## triclinic Ca₇Mg₅Te₄O₂₄ (#1)
DFT (r2SCAN) results
remark: without LO-TO splitting
highest optical phonon frequency at Γ: 751 cm-1

## YZn2 (Imma)
r2SCAN+rVV10 results
cell volume per atom: 19.4 Å³/atom

## orthorhombic IrSiP (#31)
vdW-DF3-opt2 results
net magnetization: 0.00 μB/atom

## orthorhombic NbO₂I (#62)
the static χ⁽²⁾, static, by perturbation theory results
maximum co-polarised NLO coefficient d in the static limit: 0.00 pm/V
powder average of the second-order non-linear coefficient d at zero frequency: 0.00 pm/V

## rhombohedral TlLu₂CuTe₄ (#160)
r2SCAN+rVV10 results
remark: without LO-TO splitting
highest optical phonon frequency at Γ: 184 cm-1

## B1 GdN
DFT (r2SCAN) results
largest site-resolved magnetic moment: 6.93 μ_B
volume magnetization μ_0M: 2.65 T
absolute DOS spin polarization at E_F: 100 %
energy of the lowest non-ferromagnetic order relative to the ferromagnetic state: 10 meV per magnetic atom
measured: saturation moment per atom 3.5 μB; GdN (Fm-3m): ordered moment 7 μB (film, 79.4 nm, for Gd, SQUID saturation magnetisation)

## hexagonal Zr₆FeBi₂ (#189)
DFT (PBEsol) results
cell volume per atom: 21.4 Å³/atom

## orthorhombic Li₄MgWN₄ (#59)
DFT (r2SCAN) results
E_form: -0.94 eV per atom

## trigonal Ir₃PtB (#156)
DFT (r2SCAN) results
charge-current spin polarization P_j (majority spin positive): 0.0 %
minimum plasma frequency over all directions: 3.94 eV
max. eigenvalue of the ω_p tensor: 6.85 eV
resistivity–MFP product: 7.4 10⁻¹⁶ Ω m²
ρ × λ (best axis): 6.0 10⁻¹⁶ Ω m²
resistivity times electron mean free path along the axis where the product is largest: 13.8 10⁻¹⁶ Ω m²

## monoclinic NaBiTi₂O₆ (#7)
DFT (r2SCAN) results
crystal density: 5.96 g/cm³
formation energy with respect to competing phases: 8 meV/atom
cohesive energy E_c: 5.62 eV per atom
measured: Na0.5Bi0.5TiO3 (alloy, rhombohedral perovskite, R3c): density 6.01 g/cm³ (ceramic, X-ray density, powder XRD Rietveld)

## cubic Ra₃BaI₈ (#221)
r2SCAN+rVV10 results
E_form: -2.04 eV per atom

## MgTi2C (P63/mmc)
DFT (PBEsol) results
ρ_max/ρ_min over crystal directions: 2.73
ρ_ph(300 K) along the most conductive axis: 19.50 uOhm cm
resistivity of a square wire of width 8 nm at 300 K: 29.2 uOhm cm
Drude transport lifetime τ_tr at T = 300 K: 16.8 fs
plasma frequency (PBEsol): 3.43 eV
phonon-limited electrical resistivity at 77 K from the Ziman formula: 2.37 uOhm cm